DFT results

SrInAlGe2 (space group P3m1), (11-20) surface, 8.7 Å film
functional: HSE12s
calculated smallest direct gap: 0.379 eV

HoVO4 (space group I41/amd)
functional: HSE
remark: doubtful
calculated widest gap near the Fermi level: 2.620 eV
lab value: band gap 3.79 eV (optical absorption)

Ag-Ga-Al compound Ag₃Ga₂Al₆ (space group R3̄m), silicon-on-aluminum substitution (next to 9 Al and 3 Ga), 1 in 24
functional: GGA-PBEsol
density of states within about 0.4 eV of the Fermi level: 0.344 states/eV per atom

Au-In-Sn compound Au₄In₅Sn₃ (space group I4̄2m)
functional: r²SCAN
density of states within about 0.4 eV of the Fermi level: 0.314 states/eV per atom